{"compound": "ErPdBi", "space_group": "#216", "method": "vdW-DF-cx", "volume per atom [Å^3/atom]": 23.9}
{"compound": "TbMnO3", "space_group": "Pnma", "method": "vdW-DF2", "volume per atom [Å^3/atom]": 12.3, "measured": "volume 11.49 Å³/atom (diffraction)"}
{"compound": "zinc bromide", "space_group": "#142", "method": "hybrid DFT (HSE06)", "remark": "it relaxed far from the starting structure", "volume per atom [Å^3/atom]": 35.7, "measured": "volume 29.42 Å³/atom (diffraction)"}
{"compound": "BaEu2ZnO5", "space_group": "#62", "method": "DFT (r2SCAN)", "volume per atom [Å^3/atom]": 14.5, "measured": "volume 14.48 Å³/atom (diffraction)"}
{"compound": "Rh2TiSn", "space_group": "#139", "method": "RPBE", "volume per atom [Å^3/atom]": 16.2}
{"compound": "lead chlorapatite (Pb5(PO4)3Cl)", "method": "PBE0", "volume per atom [Å^3/atom]": 15.4, "measured": "volume 15.09 Å³/atom (diffraction)"}
{"compound": "SrAuSi3", "space_group": "#107", "method": "DFT (r2SCAN)", "volume per atom [Å^3/atom]": 19.4}
{"compound": "beryllium aluminate", "space_group": "#62", "method": "rVV10", "volume per atom [Å^3/atom]": 8.4, "measured": "volume 8.14 Å³/atom (diffraction)"}
{"compound": "BaCu2GeS4", "space_group": "#152", "method": "revPBE", "volume per atom [Å^3/atom]": 22.8, "measured": "BaCu2GeS4 (P31): volume 21.65 Å³/atom (diffraction)"}
{"compound": "cubic barium fluoride", "space_group": "#225", "method": "hybrid DFT (HSE06)", "volume per atom [Å^3/atom]": 19.9, "measured": "volume 19.86 Å³/atom (diffraction)"}
{"compound": "FeB-type YNi", "space_group": "Pnma", "method": "PBE0", "volume per atom [Å^3/atom]": 19.9, "measured": "volume 20.34 Å³/atom (diffraction)"}
{"compound": "TaPt3", "space_group": "#11", "method": "PBE+D3", "volume per atom [Å^3/atom]": 15.5, "measured": "volume 15.35 Å³/atom (diffraction)"}
{"compound": "BaMn2Sb2", "space_group": "#139", "method": "DFT (r2SCAN)", "volume per atom [Å^3/atom]": 28.2}
{"compound": "Pr2Te4O11", "space_group": "#15", "method": "rev-vdW-DF2", "volume per atom [Å^3/atom]": 15.5, "measured": "volume 15.30 Å³/atom (diffraction)"}
{"compound": "RbTiO(PO4)", "space_group": "Pna21", "method": "revTPSS", "volume per atom [Å^3/atom]": 14.2, "measured": "volume 13.91 Å³/atom (293 K, diffraction)"}
{"compound": "defect chalcopyrite ZnGa2Se4", "space_group": "I-4", "method": "DFT (PBE)", "volume per atom [Å^3/atom]": 25.1}